Computed values

- C7H6Cl4N2O2 in Cc, at 2 GPa: HSE06+D3 theoretical electronic band gap 3.8 eV
- TiNb$_{3}$S$_{8}$ in P$\bar{3}$m1, #164: r2SCAN+D3(BJ) theoretical electronic band gap 0.0 eV
- SnSi$_{6}$CGe$_{6}$ in Cm, #8: DFT-HSE06 theoretical electronic band gap 0.0 eV
- 6R-TaSe$_{2}$ in R3m, #160, at 3 GPa: r2SCAN+D3(BJ) theoretical electronic band gap 0.0 eV [experiment: TaSe2 (2H, P63/mmc) at ambient pressure: band gap 0 eV (a metal, no gap)]
- UCo3 in R-3m: DFT-HSE06 theoretical electronic band gap 0.0 eV
- NbN in Cmcm, #63, on the lattice of MoN: DFT-PBEsol theoretical electronic band gap 0.0 eV [experiment: unstrained NbN (Fm-3m): band gap 0 eV (a metal, no gap)]
- CdMg$_{3}$O$_{4}$ in R$\bar{3}$m, #166: DFT-HSE06 theoretical electronic band gap 3.9 eV
- Al$_{8}$C$_{2}$S$_{7}$O in Cm, #8, +1.5% biaxial strain in the (010) plane: DFT-r2SCAN theoretical electronic band gap 2.5 eV
- Ca$_{5}$S$_{4}$Se in C2/m, #12: evGW0@r2SCAN theoretical electronic band gap 4.5 eV
- Li$_{2}$UO$_{4}$ in I4/mmm, #139: revTPSS theoretical electronic band gap 2.1 eV
- RaMoF$_{6}$ in R$\bar{3}$m, #166, +2% biaxial strain in the (11-20) plane: DFT-HSE06 theoretical electronic band gap 2.2 eV
- Cu2SO3 in P21/c, +0.8% biaxial strain in the (010) plane: DFT-HSE06 theoretical electronic band gap 3.4 eV
- Tl2LiCrH6 in P-3m1: CAM-B3LYP theoretical electronic band gap 4.0 eV
- TiIrSi in Pnma: r2SCAN+SOC theoretical electronic band gap 0.0 eV
- YRu$_{2}$Cd$_{3}$ in P6/mmm, #191, at 10 GPa: DFT (LDA) theoretical electronic band gap 0.0 eV
- C$_{7}$H$_{8}$N$_{4}$Te in P2$_{1}$, #4: DSH theoretical electronic band gap 3.4 eV
- LiHfIrSi in F-43m: DFT-r2SCAN theoretical electronic band gap 2.0 eV
- Nb$_{2}$NiAl$_{3}$ in P6$_{3}$/mmc, #194, -2.4% biaxial strain in the (10-10) plane: DFT-HSE06 theoretical electronic band gap 0.0 eV
- Ba$_{2}$ScBiPb$_{2}$O$_{9}$ in Cmmm, #65: DFT-HSE06 theoretical electronic band gap 2.0 eV
- C$_{7}$H$_{6}$ClNO$_{2}$ in P$\bar{1}$, #2, at 1.5 GPa: DFT-r2SCAN theoretical electronic band gap 3.8 eV
- GaAl$_{2}$Bi$_{3}$ in P3m1, #156: HSE12 theoretical electronic band gap 0.0 eV
- BeTe in F$\bar{4}$3m, #216, -2.4% uniaxial strain along [110]: DFT-PBEsol theoretical electronic band gap 1.5 eV [experiment: unstrained BeTe (zinc blende, F-43m): band gap 2.8 eV (300 K, indirect, optical reflection)]
- CoPdN$_{3}$ in R3c, #161: TM theoretical electronic band gap 0.0 eV
- Sn$_{3}$Zn$_{3}$SeTe$_{5}$ in P2/m, #10: DFT-HSE06 theoretical electronic band gap 0.0 eV
- N in Immm, at 6 GPa: MS0 theoretical electronic band gap 7.1 eV [experiment: N2 (Pa-3): optical gap 8.5 eV (film, 6 K, VUV absorption)]
- C$_{7}$H$_{4}$BrNO in P2$_{1}$, #4: evGW0@r2SCAN theoretical electronic band gap 5.5 eV
- AcLaTl$_{2}$Te$_{3}$Se in P1, #1: B3LYP theoretical electronic band gap 2.4 eV
- barium tin fluoride BaSnF₆ in Fm-3m, -1.6% isotropic strain within the (111) plane: GW (G₀W₀@r2SCAN) theoretical electronic band gap 10.5 eV
- In$_{2}$AlNAs$_{2}$ in P$\bar{3}$m1, #164: HSE12 theoretical electronic band gap 0.0 eV
- NaAg3VTe4 in P-43m: sX-LDA theoretical electronic band gap 0.0 eV
- Ge$_{3}$SSe$_{3}$Te$_{2}$ in P3m1, #156, -3.6% biaxial strain in the (0001) plane: rev-vdW-DF2 theoretical electronic band gap 0.0 eV
- eta-AuSn$_{4}$ in Ccce, #68, started as Ccce: LAK theoretical electronic band gap 0.0 eV